| crystal | symmetry | method | formation energy [eV atom⁻¹] | expt. |
|---|---|---|---|---|
| Sn2ZnSb2 | I41/amd | HSE06+D3 | 0.0 | - |
| ScIn4N5 | Cmc21 | r2SCAN | -0.5 | - |
| MoSbO5 | Cc | r²SCAN+rVV10 | -1.8 | - |
| TiCa3OS4 | P4/mmm | r2SCAN | -2.2 | - |
| MgCu3Si4O12 | P-1 | r²SCAN+U | -2.4 | - |
| ordered Hf0.125Ti0.875 | Fm-3m | r2SCAN | 0.1 | - |
| InPd | Pm-3m | LDA | -0.5 | formation enthalpy = -0.6364 eV/atom (powder, 320 K, liquid-tin solution calorimetry) |
| Ta4Si | P2/c | r2SCAN | -0.3 | - |
| AlZnMgLiTe4 | I-4 | r²SCAN+rVV10 | -0.8 | - |
| Zr2SrN2S2 | R-3m | r2SCAN | -2.0 | - |
| CrAuF3 | P4/nmm | r²SCAN+U | -2.1 | - |
| Hf2Ti3Co8In3 | Pm-3m | r2SCAN | -0.3 | - |